First-principles data

| Compound | Space group | System | Method | Remark | V/N [Å3/atom] | measured |
|---|---|---|---|---|---|---|
| Al5In2As6Sb | R3m | -2.25% (0001) biaxial strain | r2SCAN+D3(BJ) | - | 24.1 | - |
| CuSrSbF | P4/nmm | - | DFT (PBEsol) | - | 20.1 | - |
| WTi3 | Cmcm | - | HSE06 hybrid DFT | doubtful: it relaxed to a cell whose proportions differ from the given one's by over 8% | 16.6 | - |
| Ag4PdCa | F-43m | - | vdW-DF2 | - | 21.7 | - |
| B3PAsSb | P3m1 | -0.75% (0001) biaxial strain | DFT (PBEsol) | - | 14.1 | - |
| SnZn2AuSr | I4mm | - | vdW-DF-C09 | - | 22.1 | - |
| HgSnS2 | R3m | - | PET-MAD-S 1.6 (machine-learned potential) | - | 26.6 | - |
| Sc2PS | P4/mmm | - | TM | - | 18.0 | - |
| Ge5C3 | P-4m2 | - | r2SCAN meta-GGA | - | 15.0 | - |
| TlYSe2 | P6_3/mmc | - | r2SCAN meta-GGA | - | 29.1 | - |
| Zn2PdLaCa | Imm2 | -1.2% (100) biaxial strain | SevenNet-l3i5 (machine-learned potential) | - | 22.7 | - |
| MnTa3 | P4/mmm | - | DFT-LDA | - | 15.4 | - |
| ZnSrLiF6 | P312 | +0.75% (0001) biaxial strain | r2SCAN meta-GGA | - | 13.4 | - |
| SnZnCu2SeTe3 | Cm | - | r2SCAN meta-GGA | - | 27.2 | - |
| ordered In1.5Al0.5O3 | P-6m2 | -0.8% uniaxial strain parallel to [11-20] | HSE06 hybrid DFT | - | 12.2 | - |
| ordered Al0.5Ga0.5P0.75As0.25 | P3m1 | - | BEEF-vdW | - | 21.6 | - |
| ordered GaTe0.75Se0.25 | P3m1 | at a pressure of 6 GPa | PET-OMat-S+D3(BJ) (machine-learned potential) | - | 24.9 | - |
| NaAlP2SeS5 | P1 | - | HSE06+D3 | - | 21.7 | - |
| Al6P5As | C222 | - | DFT (PBEsol) | - | 20.9 | - |
| Ti2WZn | Fm-3m | - | DFT (PBEsol) | - | 15.2 | - |
| In3Na2Br4Cl | C2/m | - | BLYP | - | 34.8 | - |
| TiIrRhPt | Pmmm | +1.5% uniaxial strain along [100] | HSE06 hybrid DFT | - | 14.2 | - |
| CdZn3Mg2Se6 | P1 | - | DFT (PBEsol) | - | 24.5 | - |
| Pt2CuGa2 | P-3m1 | - | PET-OMat-S (machine-learned potential) | - | 16.3 | - |
| Mo3Nb2Ti | Cmm2 | +3.6% (100) biaxial strain | r2SCAN meta-GGA | - | 17.2 | - |
| MnCoZn4 | P4/mmm | - | DFT (PBEsol) | - | 12.6 | - |
| TiPd2 | I4/mmm | - | SOGGA11 | - | 15.7 | - |
| 1T-NbSe2 | P-3m1 | - | HSE06+D3(BJ) | - | 19.9 | NbSe2 (P-6m2): volume 21.56 Å³/atom (diffraction) |
| HfTi3Sn8 | P422 | - | r2SCAN+D3(BJ)-ATM | - | 23.3 | - |
| ZnGa2GeN4 | I-4 | - | DFT (PBEsol) | - | 11.3 | - |
| AgY2Cd | P4/mmm | - | HSE06 hybrid DFT | - | 25.3 | - |
| GaAlMgO4 | Imma | - | r2SCAN meta-GGA | - | 9.6 | - |